Task: estimate the r2SCAN result for a sheet of MoTe₄W (No. 31) (1L nanosheet).
Answer: work function 4.5 eV

Q: What does r2SCAN give for the (100) Mo₅Ti₂ surface (No. 12) (9.8 Å thick)?
A: The work function is 3.8 eV.

Q: What does PBEsol+SOC give for the (11-20) AlGeSr surface (No. 187) (12.9 Å thick)?
A: The work function is 3.7 eV.

Q: What does PBE give for a (100) film of AlCu (about 9 Å thick, with Pt for the outermost Al)?
A: The work function is 4.2 eV.

Q: What does PBE give for a (0001) film of AuAg3 (about 7 Å thick, with In for the outermost Ag)?
A: The work function is 4.0 eV.

Q: What does PBEsol give for the (001) Ge₄Si₂Ta₃ surface (No. 21) (13.3 Å thick)?
A: The work function is 4.4 eV.

Task: estimate the rev-vdW-DF2 result for a sheet of rhombohedral GeSe (5 layers thick) (remark: doubtful).
Answer: work function 5.4 eV
When GeSe (Pnma) is measured, the work function is 5.27 eV (photoemission).

Q: What does PBE give for a (110) film of HfRu (slab thickness of about 11 Å)?
A: The work function is 4.3 eV.

Task: estimate the PBEsol result for the (11-20) HgS₂Ta surface (No. 166) (6.6 Å thick).
Answer: work function 5.0 eV

Q: What does PW91 give for the (11-20) As₂MnNb surface (No. 164) (6.8 Å thick)?
A: The work function is 4.5 eV.

Task: estimate the PBE result for the (010) ZrGa2-type Al₂Ti surface (12.1 Å thick).
Answer: work function 4.3 eV

Task: estimate the PBE result for a (100) film of PW (approx. thickness 11 Å, N instead of the outermost P).
Answer: work function 4.7 eV

Task: estimate the PBEsol result for the (100) AlB₂N₂P surface (No. 44) (6.4 Å thick).
Answer: work function 4.3 eV

Q: What does PBE give for the (110) CaHfIrZn surface (No. 216) (7.0 Å thick)?
A: The work function is 2.9 eV.

Q: What does revPBE give for the (001) MoSi₆W₂ surface (No. 21) (6.6 Å thick)?
A: The work function is 4.2 eV.

Q: What does WC give for the (311) Mg surface (No. 225) (5.4 Å thick)?
A: The work function is 3.8 eV.
Experiment gives Mg (P63/mmc) a work function of 3.7 eV (in vacuum).

Q: What does PBE give for the (100) surface of Ni3Fe (I4/mmm) (7.1 Å film)?
A: The work function is 4.7 eV.

Q: What does SCAN give for the (001) pyrite P₂Pt surface (8.5 Å thick)?
A: The work function is 5.4 eV.

Q: What does PBE give for the (0001) hcp Cs surface (13.2 Å thick)?
A: The work function is 2.1 eV.
Experimentally, Cs (Im-3m) has a work function of 2.14 eV (thermionic).

Q: What does PBE+D3 give for Al_Zn in a sheet of Ga₂S₄Zn (sublattice concentration 1/4)?
A: The work function is 3.4 eV.

Task: estimate the LDA result for the (10-10) C14 Os₂Zr surface (4.5 Å thick).
Answer: work function 3.6 eV

Q: What does PBEsol give for the (001) Co₂GeSi surface (No. 4) (13.4 Å thick)?
A: The work function is 4.6 eV.

Q: What does r2SCAN give for the (010) SiTi surface (No. 65) (8.3 Å thick)?
A: The work function is 3.5 eV.

Q: What does PBEsol give for the (11-20) surface of TiNb4AlC2 (P-6m2) (6.1 Å film)?
A: The work function is 3.5 eV.

Q: What does PBE give for the (100) Co₆Pd surface (No. 12) (8.4 Å thick)?
A: The work function is 4.6 eV.

Q: What does r2SCAN+rVV10 give for the (10-10) surface of TaN (P63/mmc) (5.0 Å film)?
A: The work function is 4.5 eV.
Experimentally, TaN (phase not stated) has a work function of 4.3 eV (film, approximate, gate metal).

Task: estimate the r2SCAN result for the (10-10) C₂TaV surface (No. 166) (5.3 Å thick).
Answer: work function 4.3 eV

Q: What does r2SCAN give for the (010) surface of TiMoPt2Ni2 (Cm) (8.2 Å film)?
A: The work function is 4.4 eV.

Q: What does PBEsol give for a (110) film of Li (approx. thickness 7 Å, Ag instead of the outermost Li)?
A: The work function is 4.1 eV.

Q: What does PBEsol give for the (111) Al₃Cu surface (No. 221) (4.5 Å thick)?
A: The work function is 4.3 eV.

Task: estimate the PBE result for the (100) MoSi₄W surface (No. 129) (4.8 Å thick).
Answer: work function 4.8 eV

Task: estimate the r2SCAN result for the (111) surface of CeAl3 (Pm-3m) (5.0 Å film).
Answer: work function 3.2 eV